{"formula": "SiCl2F3I", "sg": "Cmce", "case": "at 2 GPa", "xc": "PET-MAD-S 1.6+D3(BJ) (machine-learned potential)", "volume [Å³/atom]": 20.0}
{"formula": "LiH2OCl", "sg": "Pmma", "experimental value": "LiH2OCl (Cmcm): volume 11.10 Å³/atom (diffraction)", "xc": "PBEsol", "volume [Å³/atom]": 10.9}
{"formula": "Cs2AgBiBr6", "sg": "Fm-3m", "xc": "TPSS", "volume [Å³/atom]": 37.6}
{"formula": "Zn3STe2", "sg": "P3m1", "case": "-0.5% uniaxial strain along [1-100]", "xc": "r²SCAN", "volume [Å³/atom]": 25.4}
{"formula": "Zr6FeCu5", "sg": "Immm", "xc": "PET-OMat-S (machine-learned potential)", "volume [Å³/atom]": 17.1}
{"formula": "LaNiCu2", "sg": "R3m", "xc": "PBEsol", "volume [Å³/atom]": 17.4}
{"formula": "TiCo4Ge3", "sg": "I4/mmm", "case": "external pressure of 9 GPa", "xc": "mBEEF", "remark": "doubtful", "volume [Å³/atom]": 11.5}
{"formula": "Cs2NiF5", "sg": "P4/mmm", "xc": "PET-OMat-S (machine-learned potential)", "volume [Å³/atom]": 21.8}
{"formula": "Co3Rh5", "sg": "P4/mmm", "xc": "MACE-MPA-0 (machine-learned potential)", "volume [Å³/atom]": 13.2}
{"formula": "Co3Al4", "sg": "I4/mmm", "case": "-0.75% biaxial strain parallel to (001)", "xc": "r²SCAN", "remark": "doubtful", "volume [Å³/atom]": 12.5}
{"formula": "GaBN2", "sg": "P-6m2", "case": "at 4 GPa", "xc": "HSE06+D3", "volume [Å³/atom]": 11.7}
{"formula": "B1 TbTe", "case": "+2% biaxial strain parallel to (110)", "experimental value": "unstrained TbTe (Fm-3m): volume 28.40 Å³/atom (diffraction)", "xc": "PBEsol", "volume [Å³/atom]": 29.7}
{"formula": "CI3F", "sg": "Pnma", "case": "at 6 GPa", "xc": "rVV10", "volume [Å³/atom]": 24.8}
{"formula": "Ir3Ni", "sg": "R-3m", "xc": "PBEsol", "volume [Å³/atom]": 13.3}
{"formula": "Sr2IrCd2", "sg": "C2/m", "xc": "PBEsol", "volume [Å³/atom]": 27.4}
{"formula": "1T-PtS2", "case": "+3% biaxial strain parallel to (10-10)", "experimental value": "unstrained PtS2 (P-3m1): volume 18.26 Å³/atom (diffraction)", "xc": "r2SCAN+D3(BJ)", "volume [Å³/atom]": 19.4}